Q: What does r2SCAN give for a (100)-oriented slab of HfScMg (thickness ~8 Å, Zn replacing the outermost Mg atoms)?
A: The work function is 3.49 eV.

Q: What does PBEsol give for a RhSrKH6(110) slab (F-43m) (10.8 Å slab)?
A: The calculated smallest direct gap is 2.763 eV.

Task: estimate the PBEsol result for a neutral magnesium vacancy (site 2 of 3) in ordered SrMg2Sn0.5Ge1.5 (P-4m2) (30-atom supercell, elemental reference states).
Answer: formation energy 2.12 eV

Q: What does rev-vdW-DF2 give for a two-dimensional crystal of ordered Sn0.5Ge0.5SSe (P21/m) (2-layer) (remark: doubtful)?
A: The mean electron effective mass is 0.31 electron masses.

Task: estimate the rSCAN result for the (100) surface of HfGeO4 (P-421m) (9.2 Å film).
Answer: ionization potential 7.76 eV

Task: estimate the HISS+SOC result for the (10-10) surface of LiSbF6 (R-3) (4.5 Å film).
Answer: calculated band gap 2.73 eV

Q: What does LDA give for a sheet of SnHfSe3 (P21/m) (1 layer)?
A: The ionization potential is 5.30 eV.

Task: estimate the PBEsol result for neutral molybdenum on the niobium site in Mo5NbTi2 (I4/mmm) (32-atom supercell, elemental reference states).
Answer: formation energy -0.08 eV

Q: What does HSE06 give for a neutral N vacancy (next to 1 Al and 3 Nb) in Nb3AlC2N2 (P3m1) (32-atom cell, from the pure elements) (remark: doubtful: it includes the strain energy of another functional's geometry)?
A: The formation energy is 2.07 eV.

Task: estimate the r2SCAN result for NiMn5 (P-62m).
Answer: lowest optical phonon at the zone centre (negative if imaginary) 178.6 cm⁻¹

Task: estimate the PBEsol result for a Ti6CSb2(101) slab (Fm-3m) (4.8 Å slab).
Answer: work function 4.12 eV

Q: What does HSE06 give for substitutional bromine on the sulfur site (site 2 of 2) in Ca5SrS6 (C2/m) (1 of 24 replaced)?
A: The calculated widest gap near the Fermi level is 3.419 eV and the calculated gap between filled and empty levels is 0.000 eV.

Task: estimate the HLE17 result for a GaInCa3(001) slab (Cmcm) (10.5 Å slab).
Answer: work function 3.29 eV

Task: estimate the HSE06 result for substitutional copper on the rhodium site (9-fold site) in Ga6Rh4Y (P-6m2) (1 of 12 replaced).
Answer: substitution energy 1.54 eV

Q: What does PBEsol give for ordered Be2Hf0.5Zr0.5 (C2/m)?
A: The calculated band gap is 0.00 eV.

Task: estimate the PBEsol+D3(BJ) result for Ga3Cu3S2O4 (P-1).
Answer: calculated band gap 1.22 eV

Q: What does PBEsol give for an Al2CuNi3(100) slab (Cmmm) (6.9 Å slab)?
A: The work function is 4.58 eV.

Q: What does r2SCAN give for a neutral cesium vacancy (16-fold site) in BeCs4P2 (R-3m) (supercell size: 28 atoms) (remark: doubtful)?
A: The net spin moment of the cell is 0.250 μB and the largest spin moment on one atom is 0.017 μB.

Q: What does vdW-DF3-opt1 give for an Al2YLa(110) slab (P4/mmm) (20.6 Å slab)?
A: The work function is 3.25 eV.

Q: What does HSE06 give for a neutral Br vacancy (site 3 of 3) in Sr4SbBr5 (C2/m) (30-atom cell)?
A: The calculated widest gap near the Fermi level is 0.897 eV, the calculated gap between filled and empty levels is 0.889 eV, the net spin moment of the cell is 1 μB and the largest spin moment on one atom is 0.056 μB.

Q: What does r2SCAN give for substitutional cadmium on the indium site in In2Ir2Sr (I4/mmm) (1 of 10 replaced)?
A: The substitution energy is 0.60 eV.

Q: What does PBEsol give for substitutional iridium on the titanium site in L12 titanium trialuminide (dopant: Ir, 25%)?
A: The density of states within about 0.4 eV of the Fermi level is 0.463 states/eV per atom.

Task: estimate the PBEsol+DMFT result for a CoSmSb2(101) slab (P4/nmm) (7.8 Å slab).
Answer: largest lasting moment of a d shell in the paramagnet 0.417 μB, largest instantaneous moment of a d shell 1.453 μB and mass enhancement of the quasiparticles 1.447

Task: estimate the PBEsol result for a CuRh3(11-20) slab (R-3m) (6.7 Å slab).
Answer: density of states within about 0.2 eV of the Fermi level 1.556 states/eV per atom

Task: estimate the MACE-MPA-0 (machine-learned potential) result for MnW2Ti (F-43m) (remark: without LO-TO splitting).
Answer: highest zone-center phonon frequency 271 cm⁻¹

Task: estimate the HSE06 result for a ZnCoMn2(110) slab (F-43m) (8.0 Å slab) (remark: doubtful: it includes the strain energy of another functional's geometry).
Answer: surface energy 0.65 J/m²

Task: estimate the r²SCAN+rVV10 result for a CoCr8(110) slab (I4/mmm) (11.9 Å slab) (remark: doubtful: it includes the strain energy of another functional's geometry).
Answer: surface energy 3.10 J/m²

Q: What does GW (G0W0 from r²SCAN) give for a sheet of PtS2 (R-3m) (3 layers)?
A: The calculated band gap is 2.01 eV.
In the lab, PtS2 (1T layered, P-3m1) shows a band gap of 1.03 eV (few layers, film, 3.8 nm, 77 K, STS).

Task: estimate the PET-MAD-S 1.6 (machine-learned potential) result for substitutional phosphorus on the boron site in ditungsten boride (I4/mcm) (1 of 8 replaced).
Answer: substitution energy 0.78 eV

Q: What does r²SCAN+SOC give for a TaTiB3(001) slab (Cmcm) (7.7 Å slab)?
A: The density of states within about 0.2 eV of the Fermi level is 0.367 states/eV per atom.

Task: estimate the vdW-DF3-opt1 result for a neutral indium vacancy (site 1 of 4) in Ga2In4As5Sb (P1) (24-atom supercell, elemental reference states) (remark: doubtful: it includes the strain energy of another functional's geometry).
Answer: formation energy 2.90 eV

Q: What does TM give for a neutral nickel vacancy in NiCo5Fe2 (I4/mmm) (32-atom supercell, elemental reference states) (remark: doubtful: it includes the strain energy of another functional's geometry)?
A: The formation energy is 2.38 eV.